{"formula": "hafnium tantalum carbide (HfTaC2)", "sg": "P4/mmm, tetragonal", "xc": "DFT-PBEsol", "stiffness matrix element C13 [GPa]": 111.8, "stiffness matrix element C33 [GPa]": 686.5, "stiffness matrix element C44 [GPa]": 193.2, "isotropically averaged Drude plasma energy [eV]": 6.555, "intraband plasma energy for polarisation parallel to the basal plane [eV]": 6.402, "unscreened plasma frequency along c [eV]": 6.851}
{"formula": "CaCN2", "sg": "R-3m, rhombohedral", "case": "(0001) biaxial strain, ε = +1.6%", "xc": "DFT-PBEsol", "stiffness matrix element C13 [GPa]": 51.30, "stiffness matrix element C33 [GPa]": 194.3, "stiffness matrix element C44 [GPa]": 7.19, "strain energy Es [meV/atom]": 2.223, "half-trace of the in-plane stress tensor (compression negative) [GPa]": 1.688, "polycrystalline Poisson's ratio ν (Hill average)": 0.369}
{"formula": "Al4Sb3As", "sg": "R3m, rhombohedral", "xc": "DFT-PBE", "stiffness matrix element C13 [GPa]": 26.24, "stiffness matrix element C33 [GPa]": 106.8, "stiffness matrix element C44 [GPa]": 28.12, "polycrystalline Poisson's ratio ν (Hill average)": 0.249, "empirically estimated Vickers hardness [GPa]": 4.769, "longitudinal wave speed cL in a polycrystal [km s⁻¹]": 4.875}
{"formula": "hafnium molybdenum nitride (HfMoN2)", "sg": "P-6m2, hexagonal", "xc": "DFT-r2SCAN", "stiffness matrix element C13 [GPa]": 221.8, "stiffness matrix element C33 [GPa]": 451.9, "stiffness matrix element C44 [GPa]": 136.0, "isotropically averaged Drude plasma energy [eV]": 3.594, "intraband plasma energy for polarisation parallel to the basal plane [eV]": 3.817, "unscreened plasma frequency along c [eV]": 3.100}
{"formula": "Li2CN2", "sg": "I4/mmm, tetragonal", "xc": "DFT-PBEsol", "stiffness matrix element C13 [GPa]": 43.71, "stiffness matrix element C33 [GPa]": 139.6, "stiffness matrix element C44 [GPa]": 6.45, "polycrystalline Poisson's ratio ν (Hill average)": 0.365}
{"formula": "IrCu intermetallic", "sg": "P4/mmm, tetragonal", "xc": "DFT-PBEsol", "stiffness matrix element C13 [GPa]": 227.7, "stiffness matrix element C33 [GPa]": 265.4, "stiffness matrix element C44 [GPa]": 117.2, "polycrystalline Poisson's ratio ν (Hill average)": 0.358, "longitudinal wave speed cL in a polycrystal [km s⁻¹]": 4.734, "transverse acoustic velocity vT in polycrystalline form [km s⁻¹]": 2.227}
{"formula": "L10 PtZn", "xc": "DFT-PBEsol", "stiffness matrix element C13 [GPa]": 174.1, "stiffness matrix element C33 [GPa]": 241.8, "stiffness matrix element C44 [GPa]": 90.48, "polycrystalline Poisson's ratio ν (Hill average)": 0.338, "longitudinal wave speed cL in a polycrystal [km s⁻¹]": 4.431, "transverse acoustic velocity vT in polycrystalline form [km s⁻¹]": 2.193}
{"formula": "B2AsSb", "sg": "R3m, rhombohedral", "case": "[0001] axis strained uniaxially by +1.5%", "xc": "DFT-PBEsol", "stiffness matrix element C13 [GPa]": 32.81, "stiffness matrix element C33 [GPa]": 271.7, "stiffness matrix element C44 [GPa]": 88.69, "strain energy Es [meV/atom]": 2.944, "uniaxial stress (+ tensile, − compressive) [GPa]": 4.046, "polycrystalline Poisson's ratio ν (Hill average)": 0.160}
{"formula": "InAl2P2Sb", "sg": "I-4m2, tetragonal", "xc": "DFT-PBEsol", "stiffness matrix element C13 [GPa]": 51.39, "stiffness matrix element C33 [GPa]": 98.67, "stiffness matrix element C44 [GPa]": 44.67, "polycrystalline Poisson's ratio ν (Hill average)": 0.279, "empirically estimated Vickers hardness [GPa]": 5.252, "longitudinal wave speed cL in a polycrystal [km s⁻¹]": 5.375}
{"formula": "alpha-Ti", "sg": "P63/mmc", "xc": "DFT-PBEsol", "stiffness matrix element C13 [GPa]": 82.25, "stiffness matrix element C33 [GPa]": 197.9, "stiffness matrix element C44 [GPa]": 41.41, "polycrystalline Poisson's ratio ν (Hill average)": 0.332, "longitudinal wave speed cL in a polycrystal [km s⁻¹]": 6.117, "transverse acoustic velocity vT in polycrystalline form [km s⁻¹]": 3.068, "measured": "C13 = 66 GPa (α (hcp), single crystal, 298 K), C33 = 181 GPa (hcp), C44 = 46.5 GPa (α (hcp), single crystal, 298 K), Poisson's ratio = 0.35 (298 K), longitudinal speed of sound = 6.05 km/s (iodide titanium crystal bar), transverse speed of sound = 3.125 km/s (polycrystal, 295 K)"}
{"formula": "CuAu-ordered GaAlN2", "xc": "DFT-PBEsol", "stiffness matrix element C13 [GPa]": 152.2, "stiffness matrix element C33 [GPa]": 274.2, "stiffness matrix element C44 [GPa]": 162.6, "polycrystalline Poisson's ratio ν (Hill average)": 0.259, "empirically estimated Vickers hardness [GPa]": 16.85, "longitudinal wave speed cL in a polycrystal [km s⁻¹]": 8.509}
{"formula": "wurtzite CdS", "sg": "P63mc", "case": "at 3 GPa", "xc": "DFT-PBEsol", "stiffness matrix element C13 [GPa]": 60.68, "stiffness matrix element C33 [GPa]": 105.9, "stiffness matrix element C44 [GPa]": 12.67, "polycrystalline Poisson's ratio ν (Hill average)": 0.409, "longitudinal wave speed cL in a polycrystal [km s⁻¹]": 4.322, "transverse acoustic velocity vT in polycrystalline form [km s⁻¹]": 1.699, "measured": "CdS (P63mc) at ambient pressure: Poisson's ratio = 0.364 (isotropic average of measured elastic constants); CdS (greenockite, P63mc) at ambient pressure: C33 = 94.8 GPa (single crystal, 298 K, constant electric field); CdS (hexagonal, P63mc) at ambient pressure: C13 = 46.2 GPa (single crystal), C44 = 14.87 GPa (single crystal, 298 K); CdS (hexagonal, point group 6mm, P63mc) at ambient pressure: longitudinal speed of sound = 4500 m/s (single crystal, extensional mode); CdS (wurtzite, P63mc) at ambient pressure: transverse speed of sound = 1.84 km/s"}
{"formula": "Os", "sg": "P63/mmc", "xc": "DFT-PBEsol", "stiffness matrix element C13 [GPa]": 248.9, "stiffness matrix element C33 [GPa]": 894.2, "stiffness matrix element C44 [GPa]": 273.0, "polycrystalline Poisson's ratio ν (Hill average)": 0.239, "longitudinal wave speed cL in a polycrystal [km s⁻¹]": 6.001, "transverse acoustic velocity vT in polycrystalline form [km s⁻¹]": 3.514, "measured": "C13 = 217.8 GPa (single crystal, 300 K), C33 = 819.9 GPa (single crystal, 300 K), C44 = 270 GPa (single crystal), Poisson's ratio = 0.25 (hcp, 298 K, annealed), longitudinal speed of sound = 5750 m/s (polycrystal, 293 K), transverse speed of sound = 3340 m/s (hcp)"}
{"formula": "NbSiC2", "sg": "P-4m2", "xc": "DFT-PBE", "stiffness matrix element C13 [GPa]": 141.8, "stiffness matrix element C33 [GPa]": 307.8, "stiffness matrix element C44 [GPa]": 61.83, "polycrystalline Poisson's ratio ν (Hill average)": 0.375, "longitudinal wave speed cL in a polycrystal [km s⁻¹]": 7.297, "transverse acoustic velocity vT in polycrystalline form [km s⁻¹]": 3.264}
{"formula": "PdCuSn2 intermetallic", "sg": "P-3m1, trigonal", "xc": "DFT-PBEsol", "stiffness matrix element C13 [GPa]": 80.59, "stiffness matrix element C33 [GPa]": 170.9, "stiffness matrix element C44 [GPa]": 62.83, "isotropically averaged Drude plasma energy [eV]": 7.289, "intraband plasma energy for polarisation parallel to the basal plane [eV]": 7.761, "unscreened plasma frequency along c [eV]": 6.237}
{"formula": "rutile SnO2", "sg": "P4_2/mnm, tetragonal", "case": "at p = 3 GPa", "xc": "DFT-PBEsol", "stiffness matrix element C13 [GPa]": 155.8, "stiffness matrix element C33 [GPa]": 420.3, "stiffness matrix element C44 [GPa]": 91.39, "polycrystalline Poisson's ratio ν (Hill average)": 0.313, "measured": "SnO2 (P42/mnm) at ambient pressure: C33 = 449.6 GPa (single crystal), C44 = 103.1 GPa (single crystal, 300 K), Poisson's ratio = 0.29 (single crystal, Voigt-Reuss-Hill average of ultrasonic elastic constants); SnO2 (cassiterite (rutile structure), P42/mnm) at ambient pressure: C13 = 155.5 GPa (298 K)"}